DFT results

| compound | space group | case | functional | remark | calculated minimum vertical band gap [eV] | expt. |
|---|---|---|---|---|---|---|
| BiTeCl (bismuth tellurochloride) | P63mc | - | HSE06@PBE | - | 1.704 | band gap = 0.77 eV (an absorption edge that doping may raise slightly, at 5 K, by infrared transmission, on thin flakes) |
| ordered Ga0.5Al0.5Sb | Cm | (010) face, 4.4 Å film | DFT-PBE | - | 1.375 | - |
| NaCl-type calcium telluride | - | - | DFT-r2SCAN | - | 2.996 | - |
| Cd1 Mo1 O6 Te1 | P-421m | nanosheet, 2 layers | optB88-vdW | - | 3.180 | bulk Cd1 Mo1 O6 Te1 (tetragonal, P-421m): band gap = 3.59 eV |
| Bi3 Ca2 K5 | I4/mmm | - | DFT-PBE | doubtful: the gap is so narrow that the bands may be crossed or inverted | 0.074 | - |
| wurtzite ZnS | P63mc | (11-20) surface, 7.6 Å film | PBEsol+D3(BJ) | - | 2.715 | bulk ZnS (2H, P63mc): band gap = 3.91 eV (2 K, gap at Gamma) |
| PtS | - | (101) film, about 9 Å thick | HSE06@PBE | - | 1.389 | - |
| perovskite barium zirconium sulfide | Pnma | (001) face, 6.9 Å film | HSE06@PBE | - | 2.806 | bulk BaZrS3 (orthorhombic perovskite, Pnma): band gap = 1.96 eV (single crystal, 80 K, photoluminescence) |
| orthorhombic magnesium silicon nitride | - | (100) face, 8.0 Å film | PBE0@PBE | - | 4.195 | MgSiN2 (Pna21): smallest direct gap = 6.35 eV (film, optical transmittance) |
| AlN (aluminum nitride) | - | thin film exposing the (001) face, about 10 Å thick, with In for the outermost Al | DFT-PBEsol | - | 1.530 | - |
| ordered AlP0.5As0.5 | P3m1 | - | GLLB-SC | - | 3.334 | - |
| ScBiSb2Te6 | Cm | sheet, 2 layers | DFT (LDA) | - | 0.529 | - |
| Al2 N1 P1 | P3m1 | (11-20) face, 5.2 Å film | r2SCAN+D4 | - | 2.036 | - |
| LaYO3 (lanthanum yttrium oxide) | P3m1 | (11-20) face, 5.7 Å film | DFT-PBEsol | - | 2.836 | - |
| H-lanthanum borate | P21/m | (010) face, 7.7 Å film | HSE06@PBE | - | 6.095 | - |
| Ge2 Sb2 Se5 | P-3m1 | nanosheet, 1 layer | rev-vdW-DF2 | - | 0.739 | - |
| Sc2O3 (scandium oxide) | R-3c | (0001) face, 9.6 Å film | DFT-r2SCAN | - | 4.733 | bulk Sc2O3 (cubic, Ia-3): band gap = 6.0 eV |
| Ge2 Sb1 Sc1 Se5 | P3m1 | - | DFT-PBE | - | 0.662 | - |
| ordered Ge0.5Sn0.5S0.5Se0.5 | R3m | (11-20) face, 4.0 Å film | HSE06@PBE | - | 2.094 | - |
| rhombohedral aluminum carbide | - | (11-20) face, 8.3 Å film | WC | - | 1.151 | - |
| YAlO3 (yttrium orthoaluminate) | R-3c | - | GLLB-SC | - | 8.548 | - |
| Ba1 S3 Se1 | P21/m | (100) face, 21.7 Å film | HSE06@PBE | - | 1.993 | - |
| wurtzite magnesium telluride | - | (10-10) face, 11.9 Å film | DFT-PBE | - | 2.664 | bulk MgTe (β, wurtzite, P63mc): band gap = 3.49 eV (direct) |
| Sn4TeS3Se4 | P3m1 | sheet, 2 layers | HSE06@PBE | - | 1.300 | - |
| Li1 Na1 Se1 | F-43m | (110) face, 4.6 Å film | DFT (LDA) | doubtful: the cells may differ in a second way, such as a distortion that only some of them made, so their differences needn't come from the stated change | 2.691 | - |
| 6H-CdI2 | P3m1 | sheet, 4 layers | r2SCAN+D4 | - | 2.871 | CdI2 (P63mc): smallest direct gap = 3.8 eV (at an unstated temperature, by optical reflectivity, on a single crystal) |
| hexagonal gallium(II) sulfide | - | nanosheet, 4 layers | HSE06@PBE | - | 2.753 | bulk GaS (P63/mmc): smallest direct gap = 2.79 eV (powder, diffuse reflectance) |
| ordered CdS0.5Se0.5 | P3m1 | (11-20) face, 4.2 Å film | HSE06@PBE | - | 3.113 | - |
| ordered GeS0.5Se0.5 | P21/m | - | rev-vdW-DF2 | - | 1.075 | GeS0.5Se0.5 (alloy, Pnma): smallest direct gap = 1.38 eV (polarised absorption and photoreflectance) |
| In2 N1 P1 | P3m1 | (11-20) face, 3.8 Å film | PBE+D3(BJ) | - | 1.742 | - |
| Mo1 Se1 Te1 | R3m | - | LDA+SOC | - | 1.268 | - |
| Sn2CGe | R3m | (11-20) surface, 7.9 Å film | DFT-PBE | - | 0.347 | - |